Calculated properties

Within PBEsol, hexagonal PtZnAg$_2$ [P$\bar{6}$m2, No. 187] (on the lattice of PtAuAg2) is found to have a DOS within ~0.2 eV of E$_F$ of 0.371 states/eV per atom, a free-carrier plasma energy averaged over all directions of 6.930 eV, an unscreened plasma energy in the basal plane of 7.610 eV, a bare c-axis plasma frequency ω$_p$,c of 5.314 eV, a mean ρ$_0$ × λ over crystal directions of 9.622 10⁻¹⁶ Ω m² and a ρλ perpendicular to the c-axis of 7.996 10⁻¹⁶ Ω m². Within r2SCAN, ordered In0.25Ga0.25Al0.5P [No. 38] ((001) in-plane biaxial strain of -0.5%) is found to have a strain energy of 0.466 meV per atom and a mean in-plane stress σ$_∥$ (positive = tensile) of -0.657 GPa. chalcopyrite CdSnAs2 [I-42d] (+1.6% biaxial strain in the (110) plane) was studied in AM05, where its strain energy equals 4.304 meV per atom and its mean in-plane stress σ$_∥$ (positive = tensile) equals 1.526 GPa. Experiment gives BaZrN2 (P4/nmm) a smallest direct gap of 1.99 eV (298 K, diffuse reflectance). tetragonal BaZrN$_2$ [I$\bar{4}$2d, No. 122] was studied in M05-2X, where its calculated direct gap E$_g$,dir equals 5.665 eV. In the lab, unstrained MgSe (hexagonal, P63mc) shows a = 4.145, c = 6.723 Å. In the lab, unstrained MgSe (phase not stated) shows a density of 4.21 g/cm³. Within r2SCAN, wurtzite MgSe [P63mc] (+1.5% uniaxial strain along [11-20]) is found to have a unit cell dimension a of 4.211 Å, a c-axis length of 6.778 Å, a mass per unit volume of 3.260 g cm⁻³, a mean nearest-neighbour distance of 2.571 Å, a smallest first-neighbour distance of selenium of 2.571 Å and a longest Se–X distance (X = first-shell neighbor) of 2.578 Å. trigonal InSnS$_3$ [P$\bar{3}$1m, No. 162] was studied in HSE06+D3(BJ), where its calculated electronic band gap equals 0.98 eV. In the lab, unstrained CaPtAs (I41md) shows a band gap of 0 eV (a metal, no gap). hexagonal CaPtAs [P$\bar{6}$m2, No. 187] (on the lattice of LaPtAs) was studied in HSEsol, where its calculated electronic band gap equals 0.00 eV. hexagonal RbYS$_2$ [P6$_3$/mmc, No. 194] (+2.25% biaxial strain in the (10-10) plane) was studied in GLLB-SC, where its calculated direct gap E$_g$,dir equals 5.189 eV. Within revTPSS, A15-type V$_3$Ge is found to have a DOS within ~0.2 eV of E$_F$ of 1.514 states/eV per atom. orthorhombic BaMg$_2$O$_3$ [Immm, No. 71] (-0.75% biaxial strain in the (010) plane) was studied in MACE-MPA-0 (machine-learned potential), where its atomic volume equals 13.5 Å3/atom. scheelite-type yttrium orthovanadate was studied in r2SCAN, where its relative energy vs. the I41/amd polymorph equals 23.49 meV per atom. Within LDA, cubic MgHfAgZn [F$\bar{4}$3m, No. 216] is found to have an atomic volume of 16.9 Å3/atom.